Calculated properties

GFN1-xTB (tight binding) predicts that In2GaAlN4 in Cm has an average volume per atom of 14.9 Å³/atom.
DFT (PBE) gives WC-type MoN (-1% biaxial strain in the (10-10) plane) an average volume per atom of 10.1 Å³/atom. In the lab, unstrained MoN (P63mc) shows a volume of 10.01 Å³/atom (diffraction).